Computed values

Calculations on Al$_3$O$_6$Sc (space group Pna2$_1$) with PBE0 yield a V/N of 9.8 Å³ per atom.

Calculations on Mn2GeS4 (space group I-4) with HSE06 yield a theoretical electronic band gap of 2.78 eV.

Calculations on As$_2$CuO$_4$ (space group P4$_2$/mbc) with r²SCAN yield a V/N of 14.9 Å³ per atom. Experimentally, it has a volume of 14.69 Å³/atom (diffraction).

Calculations on Al$_2$Bi$_2$CaMn$_4$O$_{16}$Pb (space group Pm) with r2SCAN+rVV10 yield a calculated density of 6.35 g/cm3, an energy above the lowest-energy combination of other phases of 32 meV atom⁻¹ and an atomization energy per atom of 5.21 eV atom⁻¹.

Calculations on the GaN$_2$Ti$_4$(130) surface (space group Cmcm) with r²SCAN yield a work function of 3.83 eV.

Calculations on Au$_2$B$_8$Hf$_5$ (space group P-3m1) with PBEsol yield a net spin moment of 0.00 μ_B/atom.

With r2SCAN+rVV10, we obtain for Bi$_2$O$_8$ScY (space group P2/c) a calculated density of 7.22 g/cm3, an energy above the lowest-energy combination of other phases of 39 meV atom⁻¹ and an atomization energy per atom of 5.25 eV atom⁻¹.

With r²SCAN, we obtain for Hf3MnHg2 (space group P4/nmm) a theoretical electronic band gap of 0.00 eV.

Calculations on the Ga$_2$N$_4$SnZn(110) surface (space group Pc) with r²SCAN (remark: may be polar) yield a surface energy γ of 1.70 J/m².

Calculations on Ca$_2$O$_6$Rb$_3$Ta (space group C2/m) with r²SCAN yield a net spin moment of 0.00 μ_B/atom.

Calculations on Ge$_2$O$_6$Ti (space group P4$_2$/mnm) with r²SCAN yield a calculated density of 5.50 g/cm3, an energy above the lowest-energy combination of other phases of 34 meV atom⁻¹ and an atomization energy per atom of 5.56 eV atom⁻¹.

Calculations on CuInMgTe$_4$Zn (space group I-4) with r2SCAN+rVV10 yield a V/N of 30.2 Å³ per atom.

With r²SCAN, we obtain for C$_2$CuNb$_4$ (space group P6$_3$/mmc) a calculated density of 7.76 g/cm3, an energy above the lowest-energy combination of other phases of 127 meV atom⁻¹, an atomization energy per atom of 6.79 eV atom⁻¹ and a density of states at the Fermi level of 0.60 per eV per atom.

Calculations on an isolated O solute atom in HfLu$_2$N$_3$ (space group P-3m1) with r²SCAN yield a solution energy of O on the N site of -5.77 eV, an E$_{sol}$(O_N) at the solubility limit of 0.27 eV and a relaxation volume of O on the N site of -1.0 Å3.

With r2SCAN+rVV10, we obtain for AgBa$_2$InTe$_4$ (space group I-42m) a ΔH$_f$ of -1.20 eV atom⁻¹.

With r²SCAN, we obtain for IrLiO$_6$Sr$_2$ (space group I4/m) a modulus of elasticity in shear of 37 GPa and a tensile modulus of 98 GPa.

With r2SCAN+U, we obtain for H$_{i}$ in MgO$_4$V$_2$ (space group I4$_1$/a) a binding energy of an extra hydrogen atom to the host lattice of -1.53 eV, a ΔV on adding one H atom of 4.2 Å3 and a ΔM$_{tot}$ of the cell on adding one H atom of 1 μ_B.

Calculations on MgMoN2 (space group P63/mmc) (start: r²SCAN) with GW (G0W0@r2SCAN) yield a theoretical electronic band gap of 1.29 eV.

Calculations on the ordered Rb$_{0.5}$K$_{0.5}$LaS$_2$(100) surface (space group Pnma) with r2SCAN+rVV10 yield a surface energy γ of 0.59 J/m².

Calculations on RuSn (space group P2$_1$3) with r2SCANh yield a theoretical electronic band gap of 0.45 eV.

Calculations on Fe$_4$O$_{21}$Se$_6$ (space group P-1) with r2SCAN+U yield a V/N of 16.5 Å³ per atom.

Calculations on the CuO$_4$Re(010) surface (space group Pnma) with r2SCAN+U+rVV10 (remark: may be polar) yield a surface energy γ of 0.70 J/m².

With the study of doping limits (r2SCAN+rVV10, against HSE06's band edges), we obtain for Ge$_2$Se$_3$ (space group P-31m) an E$_{pin}$(p-type) − E$_{VBM}$ of 0.22 eV.

With PBEsol, at the ground state's structure, we obtain for Gd$_{10}$Lu$_3$O$_{24}$Sc$_3$ (space group R-3) (site: Gd1) a Ce(III) 5d level depth below E$_C$ (est.) of 0.95 eV.

Calculations on La$_{17}$Se$_{24}$ (space group I-4) with r²SCAN yield a V/N of 27.6 Å³ per atom.

Calculations on Cu$_2$Mg$_7$O$_9$ (space group I4/mmm) with HSE06 yield a theoretical min. direct gap of 3.23 eV, a calculated density of 4.34 g/cm3 and an energy above the lowest-energy combination of other phases of 38 meV atom⁻¹.

With a search for surface states (r2SCAN+rVV10), we obtain for ordered Hg$_{0.5}$Cd$_{0.5}$Al$_2$Te$_4$ (space group C2) (face: (2 0 -1)) a theoretical total in-gap energy width of surface states of 0.02 eV, a theoretical in-gap extent of occupied surface states above the bulk VBM of 0.02 eV and a theoretical extent of unoccupied surface states into the band gap of 0.00 eV.

With r²SCAN, we obtain for B$_2$Co$_2$U (space group I4/mmm) a largest atom-resolved magnetic moment of 1.74 μ_B, a net magnetization of 0.00 T, a magnitude of the spin polarization at the Fermi level of 0.00 % and a FM stabilisation energy against the most favourable competing order of -78 meV per magnetic atom.

Calculations on C$_3$F$_2$O$_3$Os (space group P3$_1$) with r²SCAN yield a ΔH$_f$ of -1.22 eV atom⁻¹.

Calculations on Cd$_2$CsIn$_{13}$LiPt$_8$ (space group P4/nmm) with r2SCAN+rVV10 yield a V/N of 21.8 Å³ per atom.

Calculations on Co$_2$SiTi (space group P4/mmm) with r²SCAN yield a ΔH$_f$ of -0.44 eV atom⁻¹. In experiments on Co2SiTi (Fm-3m), the formation enthalpy is -245 kJ/mol (give or take 0.018, at 298 K, by direct synthesis calorimetry).

Calculations on BCaClN$_2$Sr (space group Pnma) with r²SCAN yield a calculated density of 3.05 g/cm3, an energy above the lowest-energy combination of other phases of 12 meV atom⁻¹ and an atomization energy per atom of 5.21 eV atom⁻¹.